Ta2NbBi in P4/mmm / r2SCAN+rVV10 / formation enthalpy: 0.01 eV atom⁻¹
rhombohedral HKTe in R3m, rhombohedral / r2SCAN+rVV10 / formation enthalpy: -0.63 eV atom⁻¹
hexagonal CuNb₅Sn₃ in P6₃/mcm, hexagonal / r²SCAN / formation enthalpy: -0.17 eV atom⁻¹
tetragonal FeNb₄P in P4/mcc, tetragonal / r²SCAN / formation enthalpy: -0.36 eV atom⁻¹
Y3Pd4 in R-3 / r²SCAN / formation enthalpy: -0.93 eV atom⁻¹ [experiment: formation enthalpy = -650 kJ/mol (give or take 0.038, by direct-synthesis calorimetry)]
rhombohedral GaHO₂ in R3m, rhombohedral / r²SCAN / formation enthalpy: -1.70 eV atom⁻¹ [experiment: GaHO2 (Pnma): formation enthalpy = -705.1 kJ/mol (powder, from solubility measurements and heat-capacity entropy)]
orthorhombic Cl₃TlZn in Pnma, orthorhombic / r2SCAN+rVV10 / formation enthalpy: -1.35 eV atom⁻¹
tetragonal AuBe₂Pd₂Rh in P4/mmm, tetragonal / PBEsol / formation enthalpy: -0.48 eV atom⁻¹
Cu2Ga2Al in P-3m1 / r²SCAN / formation enthalpy: -0.08 eV atom⁻¹
orthorhombic B₂Ir₂Mg in Fddd, orthorhombic / r²SCAN / formation enthalpy: -0.49 eV atom⁻¹
tetragonal Ge₂Hf₂LiMg in P4̄m2, tetragonal / PBE / formation enthalpy: -0.48 eV atom⁻¹
olivine-type Al₂BeO₄ / r²SCAN / formation enthalpy: -3.24 eV atom⁻¹ [experiment: formation enthalpy = -2301 kJ/mol (298 K, Kubaschewski's thermochemical tables)]
triclinic AlGe₃NaO₈ in P1, triclinic / r²SCAN / formation enthalpy: -2.14 eV atom⁻¹
hexagonal As₂CsCu₄ in P6₃/mmc, hexagonal / r2SCAN+rVV10 / formation enthalpy: -0.22 eV atom⁻¹
barite-type BeF₄Sr / r²SCAN / formation enthalpy: -3.92 eV atom⁻¹
RaBaMgH6 in P3m1 / r²SCAN / formation enthalpy: -0.54 eV atom⁻¹
cubic GeK₄Se₄ in P4̄3n, cubic / r2SCAN+rVV10 / formation enthalpy: -1.19 eV atom⁻¹
PbZrSi2O8 in P2/c / r2SCAN+rVV10 / formation enthalpy: -2.40 eV atom⁻¹
Li3YBr6 in C2/m / r2SCAN+rVV10 / formation enthalpy: -1.89 eV atom⁻¹
L10 CdPt / PBE / formation enthalpy: -0.32 eV atom⁻¹
tetragonal CaH₄N₂ in I4₁/amd, tetragonal / r2SCAN+rVV10 / formation enthalpy: -0.71 eV atom⁻¹ [experiment: formation enthalpy = -91.6 kcal/mol (298 K)]
orthorhombic BNV₂ in Cmcm, orthorhombic / r2SCAN+rVV10 / formation enthalpy: -1.14 eV atom⁻¹
orthorhombic PtSiYb in Pnma, orthorhombic / r²SCAN / formation enthalpy: -1.16 eV atom⁻¹
hexagonal BaHNaTe in P6̄m2, hexagonal / r2SCAN+rVV10 / formation enthalpy: -1.17 eV atom⁻¹